DFT (PBEsol) gives the (001) facet of UNa4O5 (No. 87) (6.9 Å film) an ionization energy of 4.0 eV.
optB86b-vdW predicts that ordered Sr0.5Ca0.5AuSn (No. 164) (remark: doubtful: it includes the strain energy of another functional's geometry) has an energy of formation of -0.8 eV/atom.
DFT-LDA gives Se substituting for S (site 1 of 3) in La3CrAlS7 (P63) (1 in 14) (remark: doubtful: the moment doesn't fit the electron count, so bands are partly filled on this k-mesh) a net spin moment of the cell of 7.503 μB and a largest spin moment on one atom of 3.246 μB.
In experiments on ZrS3 (P21/m), the band gap is 1.91 eV. HSE06+D3(BJ) predicts that ZrS3 (P21/m) has a theoretical band gap of 1.9 eV.
SCAN0 predicts that a nitrogen-on-oxygen substitution in MoCs2OBr5 (No. 107) (1 in 4) (remark: doubtful) has a theoretical widest gap near the Fermi level of 2.623 eV.
r2SCAN+SOC gives the (100) facet of In2Ir2La (No. 139) (6.4 Å film) (remark: doubtful: it includes the strain energy of another functional's geometry) a surface energy of 1.2 J/m2.
LAK gives the neutral palladium vacancy (site 3 of 5) in In3Pd12W (No. 123) (32-atom cell, from the pure elements) (remark: doubtful: it includes the strain energy of another functional's geometry) a defect formation energy of 0.8 eV.
PBEsol+DMFT gives Pb2RuLiO6 (No. 14) a largest lasting moment of a d shell in the paramagnet of 0.921 μB and a largest instantaneous moment of a d shell of 1.793 μB.
optPBE-vdW predicts that a tin-on-indium substitution (site 3 of 5) in ordered InP0.4Sb0.6 (No. 8) (1 in 15) (remark: doubtful) has a net spin moment of the cell of 0.106 μB and a largest spin moment on one atom of 0.014 μB.
BEEF-vdW predicts that a neutral Pd-on-Ta antisite in TaPd9Ga2 (P4/mmm) (48-atom cell) (remark: doubtful: the cells may differ in a second way, such as a distortion that only some of them made, so their differences needn't come from the stated change) has a density of states within about 0.4 eV of the Fermi level of 0.609 states/eV per atom.
r2SCAN+D3(BJ) predicts that a sheet of LaAt3 (Cmcm) (1 layer) has an electron affinity of 3.6 eV.
r2SCAN meta-GGA predicts that the (110) facet of FeNi3 (No. 123) (5.2 Å film) has a net moment of 1.3 μB/atom.
DFT-LDA gives Al3Ga2In2Sb7 (No. 44) a theoretical widest gap near the Fermi level of 0.231 eV and a theoretical gap between filled and empty levels of 0.231 eV.
DFT (PBEsol) gives NiPt8 (No. 139) a bulk modulus of 280 GPa.
DFT (PBEsol) gives a (10-10) film of Al3PdY3Si2 (about 12 Å thick (on the ordered crystal's own axes), with La for the outermost Y) a density of states within about 0.2 eV of the Fermi level of 0.322 states/eV per atom.
optPBE-vdW predicts that the (11-20) facet of Sn2Pd3Mg2 (No. 160) (4.5 Å film) (remark: doubtful: it includes the strain energy of another functional's geometry) has a surface energy of 0.9 J/m2.
r2SCAN+D3(BJ) predicts that Sc substituting for Ti in TiMoGe4 (C2/m) (1 in 6) has a density of states within about 0.4 eV of the Fermi level of 0.374 states/eV per atom.
DFT-LDA predicts that a (110) film of In2Te (about 12 Å thick, with Tl for the outermost In) has a density of states within about 0.2 eV of the Fermi level of 0.372 states/eV per atom.
mBJ gives Ba2GeAs2 (No. 14) a median energy of the optical transitions of 3.407 eV.
PET-OMAD-S (machine-learned potential) predicts that the (110) facet of ZnIr2Sc3 (No. 123) (4.5 Å film) has a surface energy of 1.5 J/m2.
r2SCAN+rVV10 gives NbSe2IBr (No. 2) an energy of formation of -0.9 eV/atom.
DFT (PBEsol) gives a silicon-on-arsenic substitution (site 3 of 5) in ordered In0.5Ga0.5P0.375As0.625 (No. 6) (1 in 10) (remark: doubtful) a substitution energy of 1.3 eV.
DFT (PBEsol) predicts that an iron-on-tungsten substitution (site 1 of 2) in Mo3W2Ta2P7 (No. 156) (1 in 8) has a lattice constant a of 3.227 Å, a lattice constant c of 22.48 Å, a mean distance from the doped site to its 6 nearest neighbours of 2.382 Å and a change in volume per atom of -0.377 %.
HSE06+D3(BJ) gives the neutral sulfur vacancy (next to 1 H) in HSbS2 (No. 2) (32-atom cell, from the pure elements) (remark: doubtful: it includes the strain energy of another functional's geometry) a defect formation energy of 1.4 eV.